Simulation summary

hexagonal Mg2Ni (P6_222, #180), +0.5% (11-20) biaxial strain / MACE-MPA-0 (machine-learned potential) / mean atomic volume 17 A^3/atom [observed: unstrained Mg2Ni (P6222): volume 17.17 Å³/atom (diffraction)]
CsMgF3 (Pm-3m) / r2SCAN / mean atomic volume 15 A^3/atom
Ge3Si (R3m) / LDA / mean atomic volume 21 A^3/atom
KCdI3 (Pm-3m, #221), P = 4 GPa / WC / DOS near E_F (about ±0.2 eV) 0.267 states/eV per atom
LaPdIn (P-62m, #189) / r2SCAN / formation enthalpy -0.9 eV/atom
wurtzite InSb, +3.6% biaxial strain in (11-20), no Poisson relaxation / PBE (remark: without LO-TO splitting) / top zone-centre optical mode 155 1/cm [observed: unstrained InSb (zinc blende, F-43m): highest zone-centre phonon 180 cm⁻¹ (Raman spectroscopy)]
Ta2WMoP4 (P3m1, #156) / PET-OMat-S (machine-learned potential) / K_0 207 GPa
ferruccite (NaBF4) (Cmcm) / PBE / formation enthalpy -2.9 eV/atom [observed: formation enthalpy -1844.7 kJ/mol, or -3.1865 eV/atom (298 K)]
Ca2SbH (P-6m2, #187), P = 6 GPa / PET-MAD-S 1.6 (machine-learned potential) / mean atomic volume 29 A^3/atom
TaWC2 (P4/mmm, #123) / r2SCAN / mean atomic volume 11 A^3/atom
hexagonal Na3Bi (P63/mmc) / PW91 / mean atomic volume 32 A^3/atom
Li3MnNi4O8 (C2/m) / PBE+U / maximum site-projected spin moment 3.120 μ_B